ScPt2In (Fm-3m) | DFT-r2SCAN (remark: without LO-TO splitting) | top optical phonon 219 cm-1
InAlPAs (P3m1), biaxially strained by -1.2% in the (0001) plane | GFN1-xTB (tight binding) | volume 23.4 Å³/atom
ZnCO3 (R-3c), in the unit cell of CdCO3 | DFT-r2SCAN | hole mass (harmonic mean over directions) 2.185 m_e
Nb3Ru2Al (P4/mmm) | DFT-PBEsol | bulk modulus 192 GPa
In3As2Sb (I-4m2) | PET-OMAD-S (machine-learned potential) | bulk modulus 48 GPa
B19 WIr (Pmma) | DFT-PBEsol | density of states within about 0.2 eV of the Fermi level 0.607 states/eV per atom | mean Fermi velocity 5.868 10⁵ m/s | shear modulus (Hill average) 205.0 GPa | Young's modulus (Hill average) 518.4 GPa | Poisson's ratio (Hill average) 0.264 | longitudinal speed of sound in a polycrystal 5.497 km/s
rock salt RbI (Fm-3m) | DFT-PBE | hole mass (harmonic mean over directions) 1.097 m_e
hexagonal K3Sb | DFT-PBEsol | lowest optical phonon at the zone centre (negative if imaginary) 36.89 cm⁻¹
TaRu2Al (P4/mmm) | DFT-r2SCAN | elastic constant C13 144.1 GPa | elastic constant C33 456.9 GPa | elastic constant C44 120.2 GPa | Poisson's ratio (Hill average) 0.269 | longitudinal speed of sound in a polycrystal 6.015 km/s | transverse speed of sound in a polycrystal 3.383 km/s
WAl5 (P6322) | DFT (LDA) | energy of formation -0.17 eV/atom
C15 HfW2 (Fd-3m) | DFT-PBE | density of states within about 0.2 eV of the Fermi level 0.439 states/eV per atom
wurtzite ZnS (P63mc) | LDA+U | elastic constant C33 168.2 GPa | elastic constant C44 32.02 GPa | Poisson's ratio (Hill average) 0.307 | longitudinal speed of sound in a polycrystal 5.525 km/s | transverse speed of sound in a polycrystal 2.913 km/s | elastic Debye temperature 371.3 K; vs experiment: C33 140.8 GPa, C44 28.6 GPa, Poisson's ratio 0.31 (single crystal); ZnS (phase not stated): Debye temperature 315 K (calorimetric, limit T to 0 K); ZnS (sphalerite, F-43m): transverse speed of sound 2.56 km/s; ZnS (β, F-43m): longitudinal speed of sound 5.51 km/s
rock-salt SrS (Fm-3m), +4.5% biaxial strain in the (111) plane | DFT-r2SCAN | energy relative to the unstrained cell 30.92 meV/atom | mean in-plane stress, positive in tension 3.810 GPa
rock salt CaSe | DFT-PBEsol | bulk modulus 52 GPa; vs experiment: bulk modulus 51 GPa
MoAl3 (Pm-3m) | DFT-PBEsol | density 4.927 g/cm³ | mean distance to the nearest neighbour 2.762 Å | lattice constant a 3.907 Å | mean distance from the Mo site to its 12 nearest neighbours 2.762 Å
GaAlSb2 (P-4m2), +2.4% biaxial strain in the (001) plane | HSE06@PBE | calculated band gap 0.72 eV
lonsdaleite Si, [11-20] axis strained uniaxially by +1% | DFT-r2SCAN | volume 20.2 Å³/atom; vs experiment: unstrained Si (Fd-3m): volume 20.02 Å³/atom (diffraction)
InGa2AlAs4 (I-42m) | DFT-r2SCAN | calculated band gap 1.00 eV
2H-SiC (P63mc) | HSE06@PBE | calculated smallest direct gap 5.081 eV; vs experiment: SiC (3C, F-43m): smallest direct gap 5.8 eV (X5v-X1c critical point transition, assigned with band calculation, reflectivity)
AgCuAl (P3m1) | EAM (force field) | bulk modulus 120 GPa
α-AlH3, P = 6 GPa | PET-OMAD-S (machine-learned potential) | bulk modulus 62 GPa; vs experiment: AlH3 (R-3c) at ambient pressure: bulk modulus 40 GPa
K4HF3 (Pm-3m) | DFT-PBEsol | energy of formation -2.10 eV/atom
zinc blende ZnSe | DFT-PBE | mean electron mass 0.09 m_e; vs experiment: electron mass 0.17 m_e
zinc blende BP, +3% (001) biaxial strain, out-of-plane dimension fixed | WC | energy relative to the unstrained cell 26.02 meV/atom | mean in-plane stress, positive in tension 11.06 GPa